Simulation summary

Au₃IPRb (space group P3m1, trigonal) by PET-OMat-S (machine-learned potential) => heat of formation -0.3 eV/atom
K₂NbO₆Ta (space group R3m, rhombohedral) by PW91 => effective mass of electrons 0.54 m_e
B₃NP₂ (space group Imm2, orthorhombic), +2% equibiaxial strain in (100) by PBE => reciprocal of the direction-averaged inverse hole effective mass 0.294 m_e
BiSbTe₃, 2D sheet by HSE03 (remark: doubtful) => VBM depth below vacuum 5.5 eV
BrPZn₂, 2D sheet by HSE06@PBE => theoretical Eg^dir 1.252 eV
α-OSn, -3% equibiaxial strain in (001) by PBE+D3(BJ) => N(E) within ~0.2 eV of EF 0.074 states/eV per atom, ΔE vs. the undeformed cell 17.69 meV/atom, mean in-plane stress σ∥ (positive = tensile) -5.412 GPa
naquite (FeSi), +2% biaxial (111) strain at constant perpendicular cell length by r²SCAN => ⟨dNN⟩ 2.280 Å, smallest first-neighbour distance of iron 2.259 Å, longest Fe–X distance (X = first-shell neighbor) 2.755 Å
Mo₂Ta (space group P3̄m1, trigonal) by PBEsol => heat of formation -0.1 eV/atom
wurtzite InAs (space group P63mc), +3% biaxial strain in the (0001) plane by LAK => cell volume per atom 32 Å³/atom [experiment: unstrained InAs (F-43m): volume 27.79 Å³/atom (diffraction)]
Bi₂GeSe₂Te₂ (space group Imm2, orthorhombic) by PET-MAD-S 1.6 (machine-learned potential) => heat of formation -0.2 eV/atom
InN₂Sc (space group P4̄m2, tetragonal), +1% biaxial (001) strain at constant perpendicular cell length by PBEsol => ⟨dNN⟩ 2.124 Å, smallest first-neighbour distance of indium 2.182 Å, longest In–X distance (X = first-shell neighbor) 2.182 Å
Cu2PdSn (space group Fm-3m) by PBEsol => heat of formation -0.2 eV/atom